Compound	Space group	System	Theory	Remark	Result	experiment
gallium(II) sulfide	-	As replacing S in a sheet, 1-in-18 replacement	DFT-PBEsol	-	electron affinity 5.69 eV	-
NiFe	C2	(100) surface, 6.0 Å film	DFT-r2SCAN	doubtful: it includes the strain energy of another functional's geometry	γ_surf 2.17 J m-2	-
LiAlO2	P41212	-	DFT (LDA)	-	theoretical band gap Eg 4.64 eV	-
monoclinic ordered SnS1.5Se0.5	Cm	neutral S antisite on the Se site (site 2 of 2), supercell size: 24 atoms, reference: pure elements	r²SCAN+D3(BJ)	-	E_f -0.25 eV	-
orthorhombic MnCoF4	Cmmm	-	DFT-PBEsol	not the ground state	net magnetic moment μ 1.33 Bohr magnetons per atom	-
MgCdZr2Ni4In2	Amm2	-	DFT-PBEsol	-	average distance from Cd to its 6 nearest neighbors 2.697 Å	-
tetragonal cadmium(II) chloride	P-4m2	In replacing Cd, 1-in-8 replacement	r²SCAN+D3(BJ)	-	ΔE_sub 1.10 eV	-
rock-salt YN	Fm-3m	-	DFT-r2SCAN	-	lattice parameter a 4.896 Å; theoretical density 5.825 g/cc; average nearest-neighbor distance ⟨dNN⟩ 2.448 Å; average distance from Y to its 6 nearest neighbors 2.448 Å	a = 4.88 Å (X-ray diffraction), density = 5.9 g/cm³ (cubic, theoretical (fully dense) density)
orthorhombic Hg2ZnTe3	Imm2	-	PBE+D3(BJ)	doubtful: it includes the strain energy of another functional's geometry	formation enthalpy -0.15 eV atom⁻¹	-
Si4Sn3Ge	Pm	-	DFT-PBEsol	-	cell volume per atom 25.5 Å3/atom	-
LaYTa2O8	P2	neutral O vacancy (site 2 of 4), 24-atom cell	HSE06@PBE	-	theoretical largest energy gap near the Fermi level 3.492 eV; theoretical E_LUMO − E_HOMO 2.112 eV	-
orthorhombic CoNiPtSi6	Imm2	-	DFT-PBE	-	density of electronic states g(E) within roughly 0.4 eV on either side of the Fermi level 0.190 states/eV per atom; ΔE_mix vs. Immm CoNi2Si6 and Immm CoPt2Si6 12.29 meV atom⁻¹	-
monoclinic In4GaP3As2	Cm	-	DFT-PBEsol	-	lattice parameter a 7.168 Å; b lattice parameter 4.178 Å; lattice parameter c 17.18 Å; theoretical density 5.028 g/cc; average nearest-neighbor distance ⟨dNN⟩ 2.527 Å; average distance from In to its 4 nearest neighbors 2.569 Å	-
rhombohedral Sc3InO6	R3	neutral Li in an interstitial position, supercell of 40 atoms	DFT-PBE	-	greatest distance moved by any host atom 0.384 Å	-
TaNbWVO8	Pm	-	DFT-r2SCAN	-	net magnetic moment μ 0.23 Bohr magnetons per atom	-
hexagonal lutetium monosulfide(10-10) surface	P6_3/mmc	12.5 Å thick layer	BLYP	-	vacuum work function 3.34 eV	-